compound	space group	case	method	remark	result	expt.
Al4TaNb3O16	Immm, No. 71	Sc-on-Al substitution (site 1 of 2), site fraction 1/4	HSEsol	-	calculated max. energy gap near EF 3.204 eV; calculated E_LUMO − E_HOMO 3.204 eV	-
WMoAl6	P-1	-	DFT-PBE	-	total magnetic moment per atom 0.12 μB per atom	-
Sc2GaN3(010) slab	Immm, No. 71	4.5 Å thick	DFT-PBE	-	average distance from each atom to its closest neighbor 2.141 Å; slab thickness between the outermost nuclei 2.550 Å; closest atom–atom distance 2.118 Å	-
Ga2TeSe	P3m1, No. 156	sheet, number of layers: 3	PBE+D3(BJ)	-	average distance from each atom to its closest neighbor 2.513 Å; separation of the outermost nuclei along the surface normal 21.04 Å; mean interlayer d-spacing 8.073 Å	-
GaAl3N4	Pm	neutral N vacancy (site 1 of 4), 32-atom cell	DFT-PBEsol	-	mean outward relaxation of the nearest neighbours around the defect -0.028 Å; maximum displacement of a host atom from its unrelaxed position 0.056 Å	-
wurtzite lithium iodide	-	-1.2% biaxial strain in the (0001) plane	AM05	-	calculated max. energy gap near EF 4.424 eV; calculated E_LUMO − E_HOMO 4.424 eV	LiI (P63mc): optical gap 6.12 eV (film, exciton spectrum)
hcp iridium	-	neutral Ir self-interstitial, vs. pure elements, 36 atoms/cell	MEAM (force field)	-	formation energy E_f 18.15 eV	-
Ge2SSe	Pmn2_1, No. 31	-	rev-vdW-DF2	-	cell parameter a 3.764 Å; length of lattice vector b 10.80 Å; c-axis length 4.390 Å	-
Bi2O2Se (bismuth oxyselenide)	I4/mmm, No. 139	(101) slab, 11.1 Å thick	WC	-	E_vac − E_CBM 3.29 eV	-
Si2C3	I-4m2, No. 119	-	DFT-r2SCAN	-	calculated max. energy gap near EF 1.504 eV; calculated E_LUMO − E_HOMO 1.504 eV	-
YSc4N5	R-3m, No. 166	Si-on-N substitution (site 1 of 3), site fraction 1/15	DFT-PBEsol	-	energy of substitution 6.47 eV	-
SbVO4	I-4m2, No. 119	-	optB88-vdW	not the ground state	total magnetic moment per atom 0.31 μB per atom	-
rock-salt MgS	Fm-3m	(001) surface, 7.8 Å film	DFT-PBEsol	-	valence band maximum below the vacuum level 5.58 eV	-
KSbO3	R-3	-	DFT-PBE	-	cell parameter a 5.476 Å; c-axis length 18.60 Å; ρ_calc 4.307 g/cm³; average distance from each atom to its closest neighbor 2.146 Å; average distance from Sb to its 6 nearest neighbors 2.037 Å	a = 5.361, c = 18.211 Å (diffraction)
AuCu2I3	P3m1, No. 156	neutral I monovacancy (site 3 of 6), vs. pure elements, 36 atoms/cell	DFT-PBEsol	-	formation energy E_f 3.17 eV	-
Fe2Co3ZnO8	Imm2, No. 44	-	RPBE	-	total magnetic moment per atom 0.36 μB per atom	-